Simulation summary

ordered Ta₀.₂₅Nb₀.₇₅N (space group Pmm2), neutral Ta on the Nb site (site 1 of 3), 32-atom simulation cell, with respect to the elemental phases by r2SCAN meta-GGA (remark: doubtful: it includes the strain energy of another functional's geometry) => defect formation energy 0.05 eV
wurtzite CdS (space group P63mc), (11-20) surface, 8.3 Å film by r2SCAN meta-GGA => ionization potential 6.39 eV [lab value: CdS (P63mc): ionisation energy 7.21 eV]
CdIn2Se4 (space group I-42m) by HSE06@PBE => calculated smallest direct gap 1.453 eV [lab value: CdIn2Se4 (P-42m): smallest direct gap 1.72 eV (photocurrent spectral response in a photoelectrochemical cell)]
I1 In1, (001)-oriented film, film thickness ~12 Å by HSEsol => ionization potential 5.51 eV
MgZnO2 (space group R-3m), P substituting for O (next to 3 Mg and 3 Zn), 1 in 16 by MS2 (remark: doubtful: it includes the strain energy of another functional's geometry) => substitution energy 7.32 eV
TiAu2 (space group I4/mmm), (100) surface, 8.5 Å film by DFT (PBEsol) => work function 4.39 eV
Bi1 Sb1 Te3 (space group R3m), neutral vacancy on the Bi sublattice, cell size N_atoms = 35 by HSEsol => calculated widest gap near the Fermi level 0.447 eV, net spin moment of the cell 1 μB, largest spin moment on one atom 0.113 μB
SnSiO4 (space group C2221) by HSE06@PBE => calculated widest gap near the Fermi level 4.916 eV, calculated gap between filled and empty levels 4.916 eV